Compound  Symmetry  Case  expt.  Theory  Remark  Result
CmHf₆TaO₁₆  P1, triclinic  -  -  DFT-r2SCAN  the magnetic order is undecided  largest atomic moment 6.30 μB; magnetisation 0.28 T; lead of parallel spins over the best other order -1 meV per magnetic atom
Ba₃MgO₄  R3̄c, rhombohedral  -  -  r²SCAN, of the electrons alone, at long wavelengths  -  birefringence 0.058; refractive index 1.963
TaPd₁₀Cu₄(001) slab  I4/m, tetragonal  -  -  RPBE  -  adsorption energy of O by RPBE 1.10 eV; adsorption energy of OH by RPBE 0.69 eV; adsorption energy of O less that of OH by RPBE 0.41 eV
La3NTe3  Pnma  -  -  r²SCAN+rVV10  -  net magnetic moment 0.00 μB/atom
IrB  Cmcm, orthorhombic  -  -  DFT-r2SCAN  -  density 14.65 g/cm³; energy above competing phases -11 meV/atom; cohesive energy 6.89 eV/atom; states at Fermi level 0.11 per eV per atom
SrLuScGa₂OS₆(101̄1) slab  P312, trigonal  -  -  r²SCAN+rVV10  may be polar  surface energy 0.73 J/m2
AgNb₂F₁₂  P1̄, triclinic  -  -  DFT-HSE06  -  calculated least direct gap 3.28 eV; calculated band gap with spin-orbit coupling 3.23 eV
Ag3Au2Zn2  R-3m  -  -  DFT-r2SCAN  -  formation energy -0.05 eV/atom
La₈Ta₇SiO₃₁F(111) slab  P1, triclinic  -  -  DFT-r2SCAN  -  surface energy 1.07 J/m2
Sr₂ZrTiN₄(001) slab  P4/nmm, tetragonal  -  -  DFT-r2SCAN  -  ionization energy 2.88 eV
hexagonal Gd₂O₃  P3̄m1, trigonal  -  Gd2O3 (Ia-3): volume 15.80 Å³/atom (293 K, diffraction)  DFT-r2SCAN  -  volume 14.2 Å³/atom
HeTa4P  I422  no spin  -  DFT-r2SCAN  -  density 13.89 g/cm³; cohesive energy 5.58 eV/atom; states at Fermi level 0.767 per eV per atom
CdZn₂S₃  Cc, monoclinic  -  -  r²SCAN+rVV10  -  bulk modulus 74 GPa
low-temperature monoclinic BaBiO₃  P2₁/c, monoclinic  -  volume 16.36 Å³/atom (diffraction)  r²SCAN+U  -  volume 16.6 Å³/atom
Be6Ga8AlSi6B3N24  P1  -  -  HSEsol  -  volume 8.8 Å³/atom
Zn8Be8Ge15RuN32  P-4  -  -  evGW0  -  calculated band gap 2.65 eV
anatase (TiO₂)  -  -  density 3.84 g/cm³ (anatase, theoretical density)  r²SCAN+U  -  density 3.86 g/cm³; energy above competing phases -151 meV/atom
SrLaAlTiO6  F-43m  -  -  DFT-HSE06  -  calculated band gap 4.46 eV
Zn₂InAl₃Se₈  P4̄, tetragonal  -  -  r²SCAN+rVV10  -  formation energy -0.91 eV/atom
Hg3Ga2S6  Fdd2  no spin  -  DFT-r2SCAN  -  calculated band gap 1.24 eV
ScAl(BO₃)₂  R3̄, rhombohedral  -  -  DFT-r2SCAN  -  bulk modulus 200 GPa
W₃ReC₄  Fmm2, orthorhombic  neutral C vacancy (V_C), under carbon-rich conditions  -  DFT-r2SCAN  -  formation energy 2.68 eV
TaSiP(001) slab  P4/nmm, tetragonal  -  -  DFT-r2SCAN  -  surface energy 1.25 J/m2
In₇Ga₂₄SbO₄₈  P1, triclinic  -  -  DFT-HSE06  -  net magnetic moment 0.00 μB/atom